SiGe$_{5}$C$_{6}$ in P31m, trigonal, N dopant on a C site (N$_{\mathrm{C}}$) (site 2 of 3), 1/18 substitution by r²SCAN+rVV10 (remark: doubtful: it includes the strain energy of another functional's geometry) → substitutional energy 0.8 eV
BN, (110) film, approx. thickness 8 Å, In instead of the outermost B by revPBE → workfunction 3.4 eV
rutile-type RuO$_{2}$, (001) surface plane, film 7.7 angstroms in thickness by DFT-LDA → calculated band gap 0.0 eV [experiment: bulk RuO2 (P42/mnm): band gap = 0 eV (a metal, no gap)]
MnCo$_{3}$ in P4/mmm, tetragonal, (110) surface plane, film 7.9 angstroms in thickness by GGA-PBEsol → net spin moment 2.1 μB per atom
FeMoSi$_{2}$ in P2$_{1}$, monoclinic by vdW-DF-cx → mean density of states in a window of roughly ±0.2 eV centred on E$_{F}$ 0.786 states/eV per atom, DOS spin polarization near E$_{F}$ 2.40 %, maximum site-projected spin moment 0.160 Bohr magnetons
Al2B2P3N in Fmm2 by r²SCAN+D3(BJ) → reciprocal of the direction-averaged inverse hole effective mass 0.395 m0, mixing enthalpy with respect to P-4m2 AlBN$_{2}$ and P-4m2 AlBP$_{2}$ 157.6 meV per atom
ZrSeTe in P3m1, trigonal, sheet, 1 layer thick by r²SCAN+D3(BJ) (remark: doubtful: the gap is so narrow that the bands may be crossed or inverted) → calculated band gap 0.1 eV
Sn$_{2}$Sb$_{2}$Te$_{5}$ in Cm, monoclinic by r²SCAN → calculated band gap 0.0 eV
Ge$_{3}$Si$_{11}$ in Imm2, orthorhombic, B dopant on a Si site (B$_{\mathrm{Si}}$) (site 4 of 11), x_B = 9.09% by GGA-PBEsol (remark: doubtful) → total spin magnetic moment of the cell 0.183 Bohr magnetons, maximum site-projected spin moment 0.026 Bohr magnetons
ordered Ga$_{0.5}$Al$_{0.5}$N in P3m1, trigonal, (11-20) surface plane, film 7.9 angstroms in thickness by MACE-MPA-0+D3(BJ) (machine-learned potential) → surface energy γ 2.2 J m⁻²
ordered In$_{0.4}$Al$_{0.6}$Sb in R3m, rhombohedral by PET-OMat-S (machine-learned potential) → average volume per atom 33 Å3/atom
ordered Zr$_{0.25}$Ti$_{0.75}$O$_{2}$ in Cmmm, orthorhombic by rigid-ion Morse (force field) → average volume per atom 11 Å3/atom